DFT results

PET-OMAD-S (machine-learned potential) predicts that MoCSi in I4mm (remark: without LO-TO splitting) has a highest phonon wavenumber at q = 0 (without LO–TO splitting) of 494 1/cm.

r²SCAN predicts that Hf<sub>5</sub>CuSn<sub>3</sub> in P6<sub>3</sub>/mcm, #193 (+1% equibiaxial strain in (0001)) has a volume per atom of 20.7 Å³/atom.

PBEsol predicts that β-InGaO<sub>3</sub> (+1.5% equibiaxial strain in (001)) has an a-axis length of 13.20 angstrom, a unit-cell parameter b of 3.281 angstrom, a c-axis lattice parameter of 5.966 angstrom, a ρ of 6.115 g/cc, an average nearest-neighbor distance ⟨d<sub>NN</sub>⟩ of 1.909 angstrom and a minimum distance from O to its nearest neighbors of 1.832 angstrom.

PBEsol predicts that ordered CdSe<sub>0.5</sub>Te<sub>0.5</sub> in R3m, #160 (+1% equibiaxial strain in (0001)) has an E(ε) − E(0) of 1.241 meV atom⁻¹ and a ⟨σ<sub>∥</sub>⟩ (tension positive) of 0.761 GPa.

PBE gives CsVBr<sub>3</sub> in P6<sub>3</sub>/mmc, #194 ((10-10)-plane biaxial strain: +4.5%, cell clamped out of plane) (remark: not the ground state) a maximum atom-resolved spin moment of 3.176 μ_B. As measured, unstrained CsVBr3 (P63/mmc) has an ordered moment of 1.87 μB (for V, at a low temperature, by neutron scattering).

rev-vdW-DF2 gives ordered WSe<sub>1.5</sub>S<sub>0.5</sub> in Cm, #8 a volume per atom of 20.1 Å³/atom.

PBE+D3 predicts that Janus SnSSe (+0.8% equibiaxial strain in (0001)) has a volume per atom of 24.8 Å³/atom.

PBEsol predicts that SiO<sub>2</sub> (silicon(IV) oxide) in C2/c, #15 (uniaxial strain ∥ [010]: -4.5%, transverse dimensions constant) has an E(ε) − E(0) of 7.701 meV atom⁻¹ and a uniaxial tensile stress (negative in compression) of -3.225 GPa.

PBE+D3(BJ) predicts that VMoSe<sub>2</sub>Te<sub>2</sub> in P3m1, #156 (keeping the TaMoSe<sub>2</sub>Te<sub>2</sub> lattice) has a calculated band gap E<sub>g</sub> of 0.00 eV.

r²SCAN predicts that TaGeC<sub>2</sub> in P3m1, #156 (P3m1 chemical order, 12% hetero-pairs) has a calculated band gap E<sub>g</sub> of 0.00 eV.

AM05 predicts that a sheet of InGaSeTe (+2.4% biaxial strain in its plane) (remark: doubtful) has a conduction band minimum below the vacuum level of 4.47 eV.

PBE gives PtCuAl in Fmmm a ρ of 9.828 g/cc, an average nearest-neighbor distance ⟨d<sub>NN</sub>⟩ of 2.490 angstrom, an a-axis length of 5.458 angstrom, a unit-cell parameter b of 7.844 angstrom, a c-axis lattice parameter of 9.017 angstrom and an average nearest-neighbor distance at the 9-coordinate Pt site of 2.729 angstrom.

PBE gives KSr<sub>4</sub>Co<sub>10</sub>As<sub>10</sub> in I4/m, #87 a volume per atom of 18.6 Å³/atom.

r²SCAN gives Cu<sub>12</sub>Sn<sub>3</sub>Sb in Pmm2, #25 (+1.5% equibiaxial strain in (001)) an a-axis length of 5.535 angstrom, a unit-cell parameter b of 8.647 angstrom, a c-axis lattice parameter of 4.758 angstrom, a ρ of 9.045 g/cc, an average nearest-neighbor distance ⟨d<sub>NN</sub>⟩ of 2.620 angstrom and a minimum distance from Cu to its nearest neighbors of 2.588 angstrom.

MACE-MPA-0+D3(BJ) (machine-learned potential) gives cubic SrHfO3 in Pm-3m a volume per atom of 14.0 Å³/atom.

PET-MAD-S 1.6 (machine-learned potential) gives MgSiSb<sub>2</sub> in Pna2<sub>1</sub>, #33 a volume per atom of 30.2 Å³/atom.

Tersoff (force field) predicts that germanium-IV (remark: without LO-TO splitting) has a highest phonon wavenumber at q = 0 (without LO–TO splitting) of 300 1/cm. Experiment gives Ge (diamond type, Fd-3m) a highest zone-centre phonon of 301 cm⁻¹ (Raman scattering).

r²SCAN gives Sr<sub>3</sub>Hf<sub>2</sub>SnO<sub>9</sub> in P4/mmm, #123 (7.5 GPa) an effective mass of electrons of 0.45 m0.

PBEsol gives Zr3VN4 in Pm-3m (+0.5% biaxial strain in the (001) plane) a total magnetic moment per atom of 0.00 μB/atom.

r2SCAN+rVV10 predicts that BiRuO<sub>3</sub> in R3c, #161 (uniaxial [0001] strain of -1.5%) has an electronic DOS in a window of about ±0.2 eV centered on the Fermi energy of 0.618 states/eV per atom.

PBEsol predicts that InCu<sub>2</sub>GaO<sub>4</sub> in P-3m1, #164 has a volume per atom of 12.3 Å³/atom.

rev-vdW-DF2 gives TaSSe in P6<sub>3</sub>mc, #186 a volume per atom of 21.0 Å³/atom.

PBE+D3(BJ) predicts that TaMoS4 in P-6m2 (+1% biaxial strain in the (0001) plane) has an a-axis length of 3.260 angstrom, a c-axis lattice parameter of 11.96 angstrom, a ρ of 6.109 g/cc, an average nearest-neighbor distance ⟨d<sub>NN</sub>⟩ of 2.442 angstrom, a minimum distance from Ta to its nearest neighbors of 2.459 angstrom and a longest Ta bond length in the first coordination shell of 2.459 angstrom.

PET-MAD-S 1.6 (machine-learned potential) predicts that Al<sub>5</sub>GaP<sub>6</sub> in P31m, #157 (+1.6% equibiaxial strain in (0001)) has a lowest zone-centre optic mode frequency (negative when imaginary) of 105.4 1/cm.

RPBE predicts that NbN (niobium(III) nitride) in P6<sub>3</sub>mc, #186 (remark: doubtful: it includes the strain energy of another functional's geometry) has a formation energy per atom of -0.63 eV/atom. Experimentally, NbN (hexagonal) has a formation enthalpy of -55.9 kcal/mol, or -1.21 eV/atom (298 K).

LDA predicts that ordered In<sub>0.5</sub>Ga<sub>0.5</sub>N in P3m1, #156 has a volume per atom of 13.2 Å³/atom.

AM05 predicts that CoZnO<sub>2</sub> in P-4m2, #115 (remark: doubtful) has an electronic DOS in a window of about ±0.4 eV centered on the Fermi energy of 0.446 states/eV per atom.

PET-OMAD-S (machine-learned potential) gives ZrMoN<sub>2</sub> in P3m1, #156 a C44 of 180.1 GPa, a Poisson's ratio (Hill) of 0.268, a longitudinal sound velocity v<sub>l</sub> (polycrystalline) of 7.697 km s⁻¹, a v<sub>t</sub> (polycrystal) of 4.332 km s⁻¹ and a θ<sub>D</sub> from the mean sound velocity of 647.9 K.

PBE+D3(BJ) gives rhombohedral SbI3 in R-3 a formation energy per atom of -0.67 eV/atom. Measurements on it find a formation enthalpy of -23 kcal/mol (BiI3 type, 298 K).

WC predicts that ordered Ga<sub>0.5</sub>Al<sub>0.5</sub>N in Pmn2<sub>1</sub>, #31 (uniaxial [100] strain of +1.2%) has an effective mass of electrons of 0.24 m0.

PET-OMat-S (machine-learned potential) gives WGeSi in I4mm, #107 (-1% equibiaxial strain in (001)) an E(ε) − E(0) of 4.050 meV atom⁻¹ and a ⟨σ<sub>∥</sub>⟩ (tension positive) of -4.508 GPa.

PBE+D3(BJ) predicts that ZrSe<sub>2</sub> (zirconium(IV) selenide) in Fm-3m, #225 has a ρ of 5.958 g/cc, an average nearest-neighbor distance ⟨d<sub>NN</sub>⟩ of 2.825 angstrom, an a-axis length of 6.525 angstrom and a closest interatomic contact involving zirconium of 2.825 angstrom. Experiment gives ZrSe2 (P-3m1) a density of 5.47 g/cm³.